Simulation summary

r2SCANh gives CuMn2InTe4 (I-42m) a computed lowest direct bandgap of 1.881 eV and a highest spin magnetic moment among all atomic sites of 4.569 μ_B.
SCAN gives CB4Cl6O (R3m) a computed lowest direct bandgap of 4.607 eV.
LDA gives Sn4Ge4SeSTe6 (P-1) (remark: doubtful: the gap is so narrow that the bands may be crossed or inverted) a computed lowest direct bandgap of 0.105 eV.
In experiments on Lu3NbO7 (alloy, Fm-3m), the band gap is 3.8 eV (absorption edge in optical transmission). vdW-DF gives Lu3NbO7 (Pnma) a computed lowest direct bandgap of 2.854 eV.
GGA-PBEsol gives TlInCdGeS4 (I222) a computed lowest direct bandgap of 0.331 eV.
GGA-PBEsol predicts that Cd2SiGeP3Sb (P1) has a computed lowest direct bandgap of 0.646 eV.
GGA-PBEsol predicts that Y2GaAlN4 (C2/m) (under uniaxial strain of +1% in the [010] direction) has a computed lowest direct bandgap of 1.635 eV.
HSE gives Ag2SiSeTe2 (Cmc21) (-1.6% biaxial strain in the (100) plane) a computed lowest direct bandgap of 1.547 eV.